{"formula": "MgNi₅", "case": "(010)-oriented film, film thickness ~11 Å", "xc": "PBEsol+SOC", "magnetic moment per atom [Bohr magnetons per atom]": 0.39}
{"formula": "CrTi2MoN4", "sg": "P3m1", "case": "(11-20) surface, 5.6 Å film", "xc": "GGA-PBEsol", "magnetic moment per atom [Bohr magnetons per atom]": 0.10}
{"formula": "UCoGe", "sg": "Pnma", "case": "(010) surface, 6.5 Å film", "xc": "r²SCAN", "magnetic moment per atom [Bohr magnetons per atom]": 0.57}
{"formula": "CsCo₂S₂(101)", "sg": "I4/mmm, #139", "case": "t_film = 10.7 Å", "xc": "BLYP", "magnetic moment per atom [Bohr magnetons per atom]": 0.65}
{"formula": "TaCrGaC(112̄0)", "sg": "P3̄m1, #164", "case": "t_film = 7.5 Å", "xc": "r²SCAN", "remark": "doubtful: differences from other cells or methods may come from unequal k-meshes, smearings or other settings", "magnetic moment per atom [Bohr magnetons per atom]": 0.41}
{"formula": "Heusler-type Mn₃Si", "xc": "r²SCAN", "magnetic moment per atom [Bohr magnetons per atom]": 0.75}
{"formula": "Rh2Ni3", "case": "(0001) film, about 10 Å thick ({111} on the underlying cubic axes), with Cu for the outermost Ni", "xc": "GGA-PBEsol", "magnetic moment per atom [Bohr magnetons per atom]": 0.31}
{"formula": "Hf7ZrV6Fe6W4", "sg": "R3m", "xc": "GGA-PBEsol", "magnetic moment per atom [Bohr magnetons per atom]": 0.20}
{"formula": "VMnAl₂(110)", "sg": "F4̄3m, #216", "case": "t_film = 12.4 Å", "xc": "r²SCAN", "remark": "doubtful", "magnetic moment per atom [Bohr magnetons per atom]": 0.18}
{"formula": "ZrFe₄Ge₂", "sg": "P4₂/mnm, #136", "xc": "rMS-RPBEl", "magnetic moment per atom [Bohr magnetons per atom]": 0.62}
{"formula": "K₂RuOsO₂Cl₈", "sg": "P1̄, #2", "xc": "rev-vdW-DF2", "remark": "doubtful: it relaxed to a cell whose proportions differ from the given one's by over 8%", "magnetic moment per atom [Bohr magnetons per atom]": 0.14}
{"formula": "MnIr5", "case": "(010) film, about 11 Å thick, with Pt for the outermost Ir", "xc": "DFT-LDA", "magnetic moment per atom [Bohr magnetons per atom]": 0.46}
{"formula": "KGdS₂(112̄0)", "sg": "R3̄m, #166", "case": "t_film = 4.0 Å", "xc": "GGA-PBEsol", "magnetic moment per atom [Bohr magnetons per atom]": 1.75}
{"formula": "GdRu₂B₂", "sg": "Fddd, #70", "xc": "optPBE-vdW", "magnetic moment per atom [Bohr magnetons per atom]": 1.40}
{"formula": "MoCo3Ni4", "sg": "I4/mmm", "case": "(100) surface, 8.7 Å film", "xc": "r²SCAN", "magnetic moment per atom [Bohr magnetons per atom]": 0.96}
{"formula": "Mn₂CrCGe", "sg": "I4/mcm, #140", "xc": "HSE03", "magnetic moment per atom [Bohr magnetons per atom]": 1.53}
{"formula": "Co₄Pt₄Ni(110)", "sg": "I4/mmm, #139", "case": "t_film = 11.2 Å", "xc": "r²SCAN", "magnetic moment per atom [Bohr magnetons per atom]": 1.16}
{"formula": "La₂CrFeB₈", "sg": "Amm2, #38", "xc": "GGA-PBEsol", "magnetic moment per atom [Bohr magnetons per atom]": 0.15}
{"formula": "inverse Heusler Fe₂CoSi", "xc": "GGA-PBEsol", "magnetic moment per atom [Bohr magnetons per atom]": 1.21, "observed": "saturation moment per atom 1.3 μB (polycrystal, 1.8 K, SQUID magnetometry)"}
{"formula": "BaIrPdO₆(112̄0)", "sg": "P312, #149", "case": "t_film = 5.2 Å", "xc": "GGA-PBEsol", "magnetic moment per atom [Bohr magnetons per atom]": 0.01}
{"formula": "Ni2Pd2Cu", "sg": "Cmcm", "xc": "HSE", "remark": "doubtful: the cell isn't fully relaxed", "magnetic moment per atom [Bohr magnetons per atom]": 0.40}
{"formula": "IrPtCo6Si4", "sg": "Pm", "xc": "r²SCAN", "magnetic moment per atom [Bohr magnetons per atom]": 0.39}
{"formula": "Fe₃Co₃Ni₂", "sg": "Fmmm, #69", "xc": "r²SCAN", "magnetic moment per atom [Bohr magnetons per atom]": 1.90}
{"formula": "YFe₄Sn₆(001)", "sg": "I4̄2m, #121", "case": "t_film = 4.7 Å", "xc": "HSE", "magnetic moment per atom [Bohr magnetons per atom]": 1.18}